Relaxed structures from a DFT study of Mn on Li's site in LiNbO3 (R3c)

They can include metastable forms and reference structures, such as a clean host or a free molecule. Learned potentials proposed many of the starting structures, and made any amorphous part.

A periodic cell (Li15MnNb16O48, charge -1, atomic moments summing to 2.9 μB), relaxed in r2SCAN with forces of up to 0.17 eV/Å left:
80
Lattice="-5.1376 -8.8986 0 -10.2753 0 0 -5.1376 -2.9662 -9.2559" pbc="T T T"
Li -10.27 -2.965 -9.247
Nb -17.888 -10.375 -8.589
Nb -12.913 -10.313 -8.563
Nb -15.407 -6.042 -8.612
Nb -10.273 -5.924 -8.535
O -9.364 -10.567 -7.664
O -14.558 -10.536 -7.666
O -12.145 -8.836 -7.656
O -14.397 -7.349 -7.666
O -9.29 -7.295 -7.66
O -11.955 -6.108 -7.659
O -6.821 -6.092 -7.654
O -9.572 -4.382 -7.666
O -6.732 -2.811 -7.713
O -17.291 -8.837 -7.622
O -14.777 -4.412 -7.644
O -11.846 -2.872 -7.648
Li -10.253 -8.912 -6.951
Li -12.87 -4.464 -6.952
Li -7.687 -4.427 -6.951
Li -15.416 -8.903 -6.89
Nb -7.667 -7.387 -6.274
Nb -5.104 -2.971 -6.28
Nb -12.854 -7.411 -6.227
Nb -10.284 -2.972 -6.226
O -10.975 -10.31 -5.366
O -13.543 -5.873 -5.365
O -11.262 -4.357 -5.355
O -8.593 -3.124 -5.363
O -16.101 -10.329 -5.349
O -13.835 -8.788 -5.343
O -8.691 -8.733 -5.329
O -16.291 -7.581 -5.339
O -11.169 -7.579 -5.348
O -8.416 -5.863 -5.346
O -6.14 -4.298 -5.344
O -13.744 -3.125 -5.304
Li -7.697 -10.344 -4.636
Li -10.276 -5.944 -4.63
Li -5.127 -5.911 -4.628
Li -7.697 -1.493 -4.645
Nb -10.267 -8.929 -4.001
Nb -7.699 -4.486 -3.973
Nb -15.408 -8.888 -3.912
Nb -12.824 -4.411 -3.946
O -4.15 -1.39 -3.05
O -11.947 -9.079 -3.035
O -6.818 -9.081 -3.046
O -14.718 -7.375 -3.016
O -9.608 -7.383 -3.016
O -11.864 -5.823 -3.018
O -6.719 -5.821 -3.04
O -4.25 -4.661 -3.046
O -9.394 -4.594 -3.044
O -12.129 -2.91 -3.032
O -7.033 -2.933 -3.018
O -9.292 -1.356 -3.027
Li -12.823 -7.415 -2.313
Li -7.717 -7.423 -2.327
Li -10.258 -2.956 -2.314
Li -5.14 -2.993 -2.326
Nb -10.262 -5.932 -1.709
Nb -7.634 -1.502 -1.68
Nb -5.126 -5.869 -1.627
Nb -2.638 -1.489 -1.634
O -6.141 -7.281 -0.755
O -11.205 -1.682 -0.752
O -13.486 -8.837 -0.729
O -8.398 -8.84 -0.726
O -11.263 -7.27 -0.685
O -13.764 -6.11 -0.689
O -8.578 -6.089 -0.735
O -10.987 -4.408 -0.712
O -5.835 -4.362 -0.719
O -3.572 -2.874 -0.73
O -8.713 -2.793 -0.697
O -6.003 -1.66 -0.716
Li -2.579 -4.456 -0.005
Li -7.698 -4.412 0
Mn -10.263 -0.02 -0.009

A periodic cell (Li15MnNb16O48, charge -1, atomic moments summing to 4.8 μB), relaxed in r2SCAN with forces of up to 0.16 eV/Å left:
80
Lattice="-5.1376 -8.8986 0 -10.2753 0 0 -5.1376 -2.9662 -9.2559" pbc="T T T"
Li -17.98 -7.427 -9.253
Mn -15.396 -2.997 -9.236
Nb -17.9 -10.406 -8.612
Nb -12.899 -10.323 -8.55
Nb -15.397 -6.052 -8.634
Nb -10.273 -5.918 -8.537
O -9.386 -10.551 -7.667
O -14.54 -10.546 -7.657
O -12.14 -8.839 -7.656
O -14.404 -7.342 -7.663
O -9.3 -7.293 -7.672
O -11.959 -6.111 -7.671
O -6.824 -6.099 -7.663
O -9.576 -4.387 -7.657
O -11.838 -2.884 -7.661
O -6.728 -2.819 -7.703
O -17.332 -8.863 -7.593
O -14.801 -4.401 -7.641
Li -12.876 -4.469 -6.968
Li -15.435 -8.909 -6.9
Li -10.244 -8.905 -6.947
Li -7.681 -4.446 -6.948
Nb -7.651 -7.395 -6.302
Nb -5.082 -2.956 -6.263
Nb -12.851 -7.411 -6.226
Nb -10.292 -2.977 -6.22
O -16.104 -10.329 -5.35
O -13.543 -5.869 -5.361
O -8.412 -5.859 -5.351
O -8.611 -3.122 -5.359
O -10.985 -10.314 -5.349
O -13.829 -8.788 -5.35
O -8.707 -8.705 -5.299
O -16.276 -7.59 -5.35
O -11.18 -7.571 -5.348
O -11.26 -4.356 -5.339
O -6.134 -4.263 -5.298
O -13.699 -3.137 -5.349
Li -7.701 -10.334 -4.647
Li -10.256 -5.954 -4.641
Li -5.134 -5.909 -4.639
Li -7.699 -1.497 -4.633
Nb -10.257 -8.939 -4.008
Nb -7.695 -4.512 -4
Nb -15.41 -8.883 -3.917
Nb -12.828 -4.44 -3.922
O -4.138 -1.399 -3.053
O -11.959 -9.069 -3.034
O -6.817 -9.08 -3.043
O -14.713 -7.36 -3.027
O -9.637 -7.388 -2.978
O -11.876 -5.819 -3.037
O -6.707 -5.84 -3.044
O -9.397 -4.607 -3.031
O -4.249 -4.625 -3.049
O -12.146 -2.922 -3.028
O -7.067 -2.945 -2.982
O -9.302 -1.355 -3.038
Li -12.823 -7.428 -2.311
Li -7.719 -7.431 -2.34
Li -10.248 -2.962 -2.316
Li -5.16 -2.983 -2.326
Nb -10.213 -5.927 -1.711
Nb -7.62 -1.5 -1.707
Nb -5.133 -5.894 -1.628
Nb -2.634 -1.485 -1.635
O -11.206 -1.657 -0.753
O -13.514 -8.821 -0.736
O -8.396 -8.835 -0.725
O -6.121 -7.291 -0.74
O -11.261 -7.217 -0.658
O -13.759 -6.098 -0.716
O -8.561 -6.097 -0.728
O -10.986 -4.389 -0.722
O -5.832 -4.38 -0.726
O -3.564 -2.864 -0.72
O -8.721 -2.767 -0.677
O -5.991 -1.658 -0.722
Li -10.275 -8.886 -0.004
Li -7.695 -4.397 -0.013

A periodic cell (Li37MnNb38O114, charge +4, atomic moments summing to 2 μB), relaxed in r2SCAN:
190
Lattice="7.7065 10.3818 4.6279 12.8441 -1.4831 -4.6279 -5.1376 11.8649 -4.6279" pbc="T T T"
Mn 7.708 10.382 -9.131
O 8.332 9.055 -7.87
O 6.244 10.503 -7.868
O 8.545 11.592 -7.87
Li 5.131 8.904 -6.985
Li 10.273 8.891 -6.985
Li 7.715 13.351 -6.986
Nb 10.296 5.938 -6.242
Nb 2.563 10.359 -6.241
Nb 7.706 10.382 -6.2
Nb 10.258 14.85 -6.24
O 12.157 2.979 -5.364
O 9.268 4.581 -5.379
O 6.804 5.741 -5.383
O 11.953 5.743 -5.365
O 4.452 7.476 -5.387
O 9.584 7.492 -5.409
O 1.565 9.023 -5.366
O 6.719 9.002 -5.418
O 11.85 9.017 -5.388
O -0.931 10.228 -5.368
O 4.264 10.201 -5.409
O 9.397 10.218 -5.419
O 1.901 11.93 -5.38
O 7.004 11.929 -5.418
O 12.176 11.922 -5.383
O 4.138 13.482 -5.384
O 9.27 13.454 -5.41
O 11.948 14.636 -5.379
O 6.816 14.654 -5.388
O 9.599 16.381 -5.365
O 11.89 17.938 -5.365
Li 10.274 3.009 -4.665
Li 0.034 11.844 -4.666
Li 12.806 16.292 -4.665
Li 2.563 7.418 -4.635
Li 7.706 7.406 -4.642
Li 12.843 7.41 -4.636
Li 5.128 11.869 -4.641
Li 10.282 11.871 -4.641
Li 7.711 16.317 -4.636
Nb 10.176 0.096 -4.018
Nb -2.435 13.393 -4.013
Nb 15.374 17.664 -4.017
Nb 12.854 4.449 -3.926
Nb 7.729 4.452 -3.947
Nb -0.007 8.89 -3.925
Nb 5.122 8.897 -3.94
Nb 10.282 8.887 -3.94
Nb 2.558 13.324 -3.947
Nb 7.712 13.361 -3.94
Nb 12.826 13.367 -3.946
Nb 10.27 17.807 -3.926
O 5.807 1.535 -3.062
O 10.98 1.53 -3.081
O 3.557 3.097 -3.076
O 8.705 3.076 -3.081
O 13.861 3.076 -3.073
O 6.023 4.261 -3.055
O 11.167 4.259 -3.075
O 3.25 5.993 -3.063
O 8.389 5.982 -3.066
O 13.527 5.981 -3.055
O 0.984 7.542 -3.054
O 6.135 7.543 -3.082
O 11.274 7.534 -3.066
O -1.699 8.706 -3.073
O 3.455 8.717 -3.065
O 8.599 8.718 -3.082
O 13.734 8.719 -3.063
O 0.671 10.447 -3.077
O 5.818 10.441 -3.082
O 10.95 10.441 -3.083
O 16.089 10.432 -3.076
O -1.6 11.974 -3.083
O 3.554 11.99 -3.065
O 8.701 11.988 -3.082
O 13.848 11.985 -3.055
O 0.879 13.171 -3.081
O 6.033 13.162 -3.082
O 11.173 13.175 -3.064
O 16.316 13.162 -3.061
O 3.246 14.9 -3.057
O 8.389 14.895 -3.065
O 13.533 14.899 -3.081
O 0.994 16.449 -3.061
O 6.132 16.434 -3.065
O 11.278 16.442 -3.076
O 3.472 17.619 -3.076
O 8.607 17.623 -3.054
O 13.733 17.643 -3.08
O 10.956 19.365 -3.073
O 8.625 -0.158 -3.046
O -1.876 14.861 -3.045
O 16.374 16.449 -3.046
Li 10.281 5.934 -2.352
Li 7.686 1.497 -2.301
Li 15.381 5.919 -2.335
Li 0.002 5.967 -2.334
Li 5.149 5.96 -2.33
Li 2.567 10.376 -2.348
Li 7.707 10.381 -2.343
Li 12.813 10.379 -2.329
Li 0.024 14.842 -2.298
Li 5.155 14.805 -2.328
Li 10.27 14.836 -2.348
Li 15.41 14.807 -2.301
Li 7.741 19.258 -2.336
Nb 5.16 3.018 -1.664
Nb 0.076 3.054 -1.719
Nb 17.868 7.438 -1.719
Nb 15.355 11.858 -1.664
Nb 2.602 16.266 -1.664
Nb 5.181 20.635 -1.735
Nb 10.288 2.949 -1.64
Nb 2.569 7.412 -1.616
Nb 7.704 7.425 -1.633
Nb 12.847 7.418 -1.617
Nb -0.018 11.86 -1.638
Nb 5.148 11.861 -1.633
Nb 10.266 11.857 -1.633
Nb 7.702 16.315 -1.616
Nb 12.847 16.331 -1.637
O 4.091 1.562 -0.801
O 1.681 2.783 -0.757
O 9.588 4.502 -0.755
O 1.556 6.049 -0.759
O 11.856 6.05 -0.751
O 6.698 6.064 -0.755
O 9.382 7.231 -0.758
O 14.532 7.224 -0.759
O 7.022 8.963 -0.763
O 17.298 8.962 -0.757
O 4.141 10.507 -0.756
O 9.276 10.498 -0.764
O 1.673 11.689 -0.755
O 6.821 11.684 -0.762
O 11.948 11.667 -0.755
O 17.151 11.662 -0.8
O 4.473 13.414 -0.755
O 9.595 13.406 -0.754
O 11.853 14.952 -0.754
O 1.875 17.921 -0.801
O 7.027 17.874 -0.759
O 4.139 19.4 -0.757
O 6.791 2.784 -0.749
O 4.445 4.494 -0.731
O 4.238 7.239 -0.734
O 12.162 8.949 -0.733
O 1.881 8.953 -0.748
O 14.434 10.503 -0.731
O 14.744 13.388 -0.749
O 1.584 14.974 -0.748
O 6.719 14.957 -0.733
O 4.237 16.15 -0.731
O 9.381 16.142 -0.748
Li 5.145 8.917 -0.079
Li 10.255 8.896 -0.085
Li 7.716 13.333 -0.078
Li 2.56 4.495 -0.006
Li 7.683 4.455 -0.036
Li 15.378 8.871 -0.005
Li 12.846 13.327 -0.036
Li 2.585 13.361 -0.036
Li 5.177 17.781 -0.004
Nb 10.259 5.866 0.633
Nb 2.525 10.42 0.641
Nb 10.329 14.849 0.641
Nb 5.146 5.947 0.699
Nb 7.703 10.38 0.678
Nb 12.824 10.383 0.7
Nb 5.144 14.814 0.7
O 8.692 8.997 1.536
O 6.015 10.22 1.534
O 8.412 11.923 1.541
O 3.466 5.744 1.575
O 5.844 7.487 1.598
O 10.964 7.461 1.563
O 3.554 9.024 1.569
O 13.843 9.031 1.574
O 11.141 10.218 1.602
O 6.13 13.44 1.601
O 8.604 14.656 1.57
O 5.808 16.372 1.574
Li 7.725 7.386 2.195
Li 5.101 11.86 2.194
Li 10.292 11.9 2.191
O 6.884 8.971 3.892
O 9.326 10.371 3.893
O 6.894 11.792 3.892

A periodic cell (Li37MnNb38O114, charge +2, atomic moments summing to 3.9 μB), relaxed in r2SCAN:
190
Lattice="7.7065 10.3818 4.6279 12.8441 -1.4831 -4.6279 -5.1376 11.8649 -4.6279" pbc="T T T"
Mn 7.719 10.393 -9.135
O 6.228 10.496 -7.841
O 8.562 11.592 -7.837
O 8.392 8.906 -7.677
Li 5.146 8.902 -6.985
Li 7.714 13.338 -6.974
Li 10.284 8.883 -6.949
Nb 10.298 5.926 -6.229
Nb 2.567 10.365 -6.232
Nb 7.72 10.361 -6.194
Nb 10.268 14.844 -6.235
O 12.165 3.032 -5.371
O 9.283 4.569 -5.36
O 6.814 5.745 -5.368
O 11.964 5.756 -5.356
O 4.456 7.473 -5.375
O 9.598 7.471 -5.375
O 1.573 9.016 -5.36
O 6.717 9.003 -5.384
O 11.853 9.017 -5.373
O -0.91 10.213 -5.364
O 4.265 10.202 -5.393
O 9.4 10.222 -5.378
O 1.899 11.921 -5.37
O 7.017 11.917 -5.406
O 12.17 11.922 -5.376
O 4.143 13.475 -5.371
O 9.278 13.452 -5.398
O 11.95 14.646 -5.368
O 6.817 14.651 -5.376
O 9.598 16.376 -5.362
O 11.881 17.93 -5.363
Li 10.284 2.991 -4.635
Li 2.57 7.413 -4.625
Li 7.713 7.403 -4.627
Li 12.856 7.417 -4.623
Li 0.026 11.849 -4.639
Li 5.136 11.866 -4.634
Li 10.29 11.873 -4.627
Li 7.71 16.316 -4.627
Li 12.84 16.308 -4.635
Nb 10.204 0.088 -3.987
Nb -2.451 13.37 -3.995
Nb 12.855 4.449 -3.92
Nb 7.72 4.45 -3.934
Nb -0.002 8.887 -3.919
Nb 5.126 8.894 -3.927
Nb 10.291 8.886 -3.923
Nb 2.571 13.341 -3.929
Nb 7.713 13.355 -3.934
Nb 12.84 13.354 -3.936
Nb 15.418 17.701 -3.93
Nb 10.277 17.803 -3.92
O 5.82 1.535 -3.057
O 10.971 1.537 -3.059
O 3.562 3.09 -3.063
O 8.705 3.08 -3.06
O 13.851 3.074 -3.061
O 11.173 4.264 -3.054
O 3.256 5.992 -3.055
O 8.392 5.983 -3.056
O 6.132 7.538 -3.063
O 11.279 7.53 -3.051
O -1.686 8.706 -3.057
O 3.455 8.721 -3.056
O 8.604 8.715 -3.067
O 13.745 8.716 -3.053
O 0.679 10.438 -3.059
O 5.821 10.438 -3.07
O 10.964 10.434 -3.061
O 16.104 10.435 -3.055
O -1.583 11.975 -3.067
O 3.561 11.984 -3.058
O 8.703 11.985 -3.071
O 13.843 11.98 -3.053
O 0.886 13.165 -3.065
O 6.036 13.164 -3.072
O 11.171 13.168 -3.062
O 16.308 13.163 -3.058
O -1.878 14.868 -3.05
O 3.248 14.895 -3.053
O 8.396 14.889 -3.062
O 13.533 14.886 -3.06
O 0.995 16.437 -3.056
O 6.134 16.437 -3.06
O 11.275 16.436 -3.059
O 3.466 17.619 -3.062
O 8.606 17.623 -3.053
O 13.736 17.614 -3.07
O 10.967 19.35 -3.059
O 8.613 -0.173 -3.048
O 6.028 4.261 -3.048
O 13.538 5.984 -3.046
O 0.991 7.536 -3.046
O 16.403 16.39 -3.044
Li 7.699 1.487 -2.301
Li 0.005 5.941 -2.314
Li 5.142 5.939 -2.314
Li 10.281 5.932 -2.318
Li 15.421 5.93 -2.314
Li 2.57 10.38 -2.315
Li 7.709 10.38 -2.328
Li 12.841 10.374 -2.313
Li 0.017 14.832 -2.302
Li 5.143 14.827 -2.321
Li 10.279 14.83 -2.321
Li 15.41 14.805 -2.297
Li 7.717 19.277 -2.315
Nb 0.022 3.014 -1.658
Nb 5.155 20.698 -1.661
Nb 5.154 2.993 -1.648
Nb 10.28 2.97 -1.614
Nb 2.574 7.412 -1.61
Nb 7.706 7.42 -1.619
Nb 12.855 7.413 -1.61
Nb 17.949 7.431 -1.647
Nb 0.007 11.859 -1.616
Nb 5.144 11.863 -1.622
Nb 10.276 11.863 -1.622
Nb 15.378 11.864 -1.644
Nb 2.576 16.306 -1.63
Nb 7.709 16.316 -1.616
Nb 12.843 16.315 -1.616
O 4.12 1.565 -0.777
O 1.678 2.776 -0.753
O 7.024 8.959 -0.753
O 17.294 8.962 -0.754
O 9.284 10.499 -0.754
O 19.568 10.508 -0.784
O 6.82 11.684 -0.755
O 17.106 11.692 -0.751
O 4.462 13.409 -0.751
O 1.881 17.891 -0.767
O 1.741 0.003 -0.732
O 6.798 2.782 -0.741
O 4.454 4.492 -0.733
O 9.588 4.509 -0.741
O 1.578 6.052 -0.739
O 6.709 6.055 -0.743
O 11.856 6.052 -0.74
O 4.248 7.235 -0.73
O 9.384 7.234 -0.744
O 14.534 7.23 -0.741
O 1.892 8.955 -0.736
O 12.168 8.951 -0.731
O 4.147 10.505 -0.742
O 14.429 10.502 -0.735
O 1.681 11.688 -0.738
O 11.951 11.676 -0.741
O 9.598 13.406 -0.747
O 14.733 13.397 -0.741
O 11.854 14.948 -0.745
O 1.582 14.962 -0.741
O 6.714 14.958 -0.746
O 4.242 16.145 -0.742
O 9.388 16.139 -0.746
O 7.029 17.863 -0.745
O 4.143 19.387 -0.746
O 1.735 20.729 -0.721
Li 7.698 4.45 -0.005
Li 2.565 4.458 -0.002
Li 5.146 8.904 -0.012
Li 10.274 8.899 -0.02
Li 15.405 8.889 0.003
Li 7.709 13.348 -0.024
Li 12.843 13.339 -0.009
Li 2.58 13.353 -0.01
Li 5.159 17.784 0.003
Nb 5.146 5.942 0.703
Nb 10.271 5.911 0.678
Nb 2.567 10.39 0.687
Nb 7.713 10.384 0.683
Nb 12.836 10.378 0.703
Nb 5.138 14.833 0.692
Nb 10.288 14.84 0.681
O 3.468 5.744 1.578
O 5.836 7.477 1.595
O 10.959 7.471 1.579
O 3.577 9.023 1.583
O 8.702 9.012 1.554
O 13.844 9.023 1.579
O 6.036 10.204 1.56
O 11.159 10.204 1.593
O 8.395 11.926 1.555
O 6.138 13.472 1.56
O 8.6 14.664 1.56
O 5.825 16.369 1.578
Li 10.261 11.883 2.237
Li 7.73 7.419 2.272
Li 5.157 11.866 2.265

A periodic cell (Li37MnNb38O114, atomic moments summing to 3.8 μB), relaxed in r2SCAN with forces of up to 0.13 eV/Å left:
190
Lattice="7.7065 10.3818 4.6279 12.8441 -1.4831 -4.6279 -5.1376 11.8649 -4.6279" pbc="T T T"
O 8.347 8.941 -7.676
O 6.131 10.523 -7.714
O 8.611 11.678 -7.683
Li 5.151 8.897 -6.958
Li 10.263 8.889 -6.953
Li 7.719 13.336 -6.947
Nb 10.29 5.928 -6.235
Nb 2.564 10.368 -6.236
Nb 7.724 10.381 -6.236
Nb 10.28 14.825 -6.241
O 12.157 3.04 -5.372
O 9.29 4.565 -5.358
O 6.821 5.754 -5.368
O 11.965 5.756 -5.362
O 4.454 7.474 -5.362
O 9.594 7.471 -5.374
O 1.583 9.006 -5.362
O 6.71 9.027 -5.364
O 11.859 9.013 -5.365
O -0.865 10.2 -5.364
O 4.246 10.207 -5.373
O 9.393 10.205 -5.369
O 1.887 11.917 -5.363
O 7.018 11.921 -5.363
O 12.163 11.917 -5.371
O 4.145 13.462 -5.369
O 9.287 13.462 -5.369
O 6.817 14.651 -5.363
O 11.958 14.65 -5.362
O 9.591 16.369 -5.365
O 11.839 17.903 -5.372
Li 10.28 2.975 -4.624
Li 2.575 7.41 -4.622
Li 7.708 7.419 -4.629
Li 12.852 7.413 -4.621
Li 0.016 11.858 -4.622
Li 5.141 11.864 -4.624
Li 10.283 11.864 -4.624
Li 7.711 16.311 -4.623
Li 12.835 16.309 -4.62
Nb -2.504 13.357 -3.954
Nb 15.426 17.702 -3.959
Nb 10.219 0.038 -3.937
Nb 12.852 4.45 -3.925
Nb 7.718 4.454 -3.93
Nb 0.003 8.891 -3.922
Nb 5.144 8.9 -3.933
Nb 10.284 8.89 -3.928
Nb 2.575 13.342 -3.932
Nb 7.708 13.343 -3.933
Nb 12.852 13.35 -3.934
Nb 10.275 17.79 -3.927
O 8.571 -0.162 -3.052
O 5.827 1.548 -3.056
O 10.963 1.541 -3.054
O 3.563 3.085 -3.054
O 8.702 3.081 -3.055
O 13.842 3.083 -3.052
O 6.034 4.275 -3.058
O 11.171 4.269 -3.051
O 3.261 5.99 -3.054
O 8.399 5.991 -3.052
O 0.999 7.529 -3.053
O 6.135 7.538 -3.055
O 11.271 7.527 -3.052
O -1.677 8.716 -3.052
O 3.463 8.719 -3.055
O 8.605 8.719 -3.057
O 13.74 8.719 -3.055
O 5.822 10.441 -3.052
O 10.966 10.431 -3.055
O 16.107 10.437 -3.056
O -1.57 11.973 -3.051
O 3.564 11.981 -3.051
O 8.705 11.98 -3.056
O 13.843 11.978 -3.056
O 0.895 13.164 -3.056
O 6.033 13.167 -3.05
O 11.175 13.163 -3.058
O 16.307 13.167 -3.057
O -1.868 14.907 -3.051
O 3.26 14.884 -3.052
O 8.394 14.883 -3.052
O 13.537 14.881 -3.051
O 0.993 16.43 -3.058
O 6.137 16.423 -3.057
O 11.268 16.429 -3.053
O 8.6 17.617 -3.052
O 13.725 17.614 -3.055
O 10.959 19.342 -3.057
O 13.532 5.99 -3.049
O 0.691 10.433 -3.05
O 16.42 16.391 -3.044
O 3.454 17.62 -3.048
Li 7.698 1.493 -2.299
Li 0.011 5.94 -2.313
Li 5.145 5.937 -2.315
Li 10.28 5.928 -2.306
Li 15.404 5.923 -2.311
Li 2.576 10.378 -2.313
Li 7.71 10.38 -2.315
Li 12.847 10.378 -2.313
Li 0.009 14.83 -2.308
Li 5.145 14.827 -2.312
Li 10.281 14.826 -2.315
Li 15.416 14.814 -2.297
Li 7.719 19.268 -2.309
Nb 5.2 20.733 -1.67
Nb 0.024 3.018 -1.649
Nb 5.154 2.977 -1.629
Nb 10.281 2.965 -1.616
Nb 2.576 7.417 -1.617
Nb 7.709 7.416 -1.615
Nb 12.849 7.414 -1.616
Nb 17.925 7.406 -1.647
Nb 0.002 11.86 -1.617
Nb 5.144 11.867 -1.616
Nb 10.279 11.862 -1.62
Nb 15.404 11.868 -1.63
Nb 2.579 16.3 -1.637
Nb 7.708 16.31 -1.622
Nb 12.857 16.331 -1.626
O 1.917 0.076 -0.753
O 19.556 10.525 -0.765
O 1.647 20.568 -0.764
O 4.169 1.606 -0.736
O 1.673 2.793 -0.73
O 6.821 2.789 -0.738
O 4.454 4.511 -0.747
O 9.579 4.496 -0.737
O 1.581 6.052 -0.739
O 6.717 6.051 -0.743
O 11.855 6.054 -0.734
O 4.251 7.238 -0.741
O 9.386 7.236 -0.737
O 14.525 7.235 -0.738
O 1.887 8.957 -0.742
O 7.026 8.96 -0.744
O 12.163 8.955 -0.738
O 17.296 8.957 -0.741
O 4.15 10.502 -0.739
O 9.288 10.499 -0.741
O 14.43 10.497 -0.746
O 1.682 11.687 -0.737
O 6.821 11.689 -0.741
O 11.959 11.687 -0.745
O 17.094 11.695 -0.746
O 4.455 13.409 -0.742
O 9.598 13.402 -0.742
O 14.734 13.404 -0.743
O 1.579 14.944 -0.745
O 6.713 14.949 -0.74
O 11.856 14.954 -0.744
O 4.247 16.144 -0.739
O 9.385 16.134 -0.741
O 1.872 17.838 -0.734
O 7.028 17.852 -0.736
O 4.118 19.445 -0.705
Li 7.703 4.449 0.003
Li 2.574 4.455 0.006
Li 5.143 8.9 -0.008
Li 10.281 8.893 -0.003
Li 15.407 8.891 0.004
Li 2.575 13.35 -0.001
Li 7.712 13.35 -0.008
Li 12.85 13.351 -0.003
Li 5.147 17.808 -0.002
Nb 5.136 5.928 0.694
Nb 10.271 5.906 0.679
Nb 2.563 10.394 0.683
Nb 7.711 10.383 0.694
Nb 12.856 10.383 0.685
Nb 5.142 14.837 0.692
Nb 10.303 14.837 0.679
O 3.462 5.757 1.575
O 10.954 7.441 1.606
O 5.82 7.472 1.565
O 3.553 9.009 1.564
O 8.697 9.023 1.581
O 13.836 9.015 1.578
O 6.034 10.204 1.574
O 11.175 10.204 1.564
O 8.396 11.919 1.579
O 6.135 13.472 1.565
O 8.606 14.657 1.565
O 5.834 16.37 1.581
Li 7.707 7.425 2.308
Li 5.152 11.864 2.295
Li 10.285 11.855 2.311
Mn 7.72 10.368 4.605
